Simulation summary

When monoclinic BiInO₄ in P2/c is calculated with HSE06, the computed E_gap is 1.11 eV. When a neutral Te vacancy (VTe) in rhombohedral Ag₂SeTe₂ in R-3m (Te-rich) is calculated with r²SCAN+rVV10, the defect formation energy is 0.80 eV. We ran HSE06 on monoclinic RhSSn in P2₁/c and found that its computed E_gap is 0.55 eV. When tetragonal yttrium thiophosphate (YPS₄) in I4₁/acd is calculated with r²SCAN+rVV10, the total magnetic moment per atom is 0.00 μB/atom. We ran r2SCAN on C15 Co₂Nb in Fd-3m and found that its shear modulus μ is 87 GPa and its elastic modulus (E) is 230 GPa. Experimentally, it has a Young's modulus of 290 GPa (nanoindentation). We ran r²SCAN+rVV10 on orthorhombic BaLu₂Te₄ in Pnma and found that its mass density is 6.93 g/cc, its energy relative to the most stable decomposition products is -43 meV/atom and its atomisation energy per atom is 4.79 eV atom⁻¹. We ran r2SCAN on a neutral Zn vacancy (VZn) in tetragonal CsPZn in P4/nmm and found that its net moment change per monovacancy (ΔM_vac) is 0.00 μ_B. We ran r2SCAN on tetragonal Al₄Ni₁₅V in P4/mmm and found that its formation energy from the elements is -0.40 eV atom⁻¹. When the (11-23) hexagonal AsAuSr surface in P6₃/mmc is calculated with r2SCAN, the surface energy γ is 0.77 J/m2. We ran r2SCAN on the (001) surface plane of tetragonal dicalcium magnesium disilicate (Ca₂MgSi₂O₇) in P-42₁m and found that its surface energy γ is 1.09 J/m2. We ran r2SCAN on the (20-1) monoclinic Ag₄GaIn₃O₃₂Se₈ surface in C2/m and found that its ionization potential is 6.19 eV. When monoclinic CoTaTe₂ in P2₁/c is calculated with r²SCAN+rVV10, the volume is 22.8 Å3/atom. Measurements on it find a volume of 22.21 Å³/atom (298 K, diffraction).